crystal  space group  functional  mean atomic volume [Å³ per atom]  measured
Pt2Al3  P-3m1  rSCAN  15.9  -
Cd3SeTe2  I-4m2  PBEsol  32.1  -
w-boron nitride  P63mc  r2SCAN+D4  5.9  BN (F-43m): volume 5.91 Å³/atom (diffraction)
CsRbPdIBr5  Imm2  r2SCAN  34.8  -